r²SCAN+D3(BJ) run on C4H5IN2O (P-1), -1.5% biaxial strain in the (010) plane finished: average volume per atom = 11.6 Å3/atom [observed: unstrained C4H5IN2O (P-1): volume = 12.42 Å³/atom (296 K, diffraction)]
r²SCAN+D3(BJ) run on TiZrHf2Se8 (P2), (100)-plane biaxial strain: +0.8% finished: average volume per atom = 24.7 Å3/atom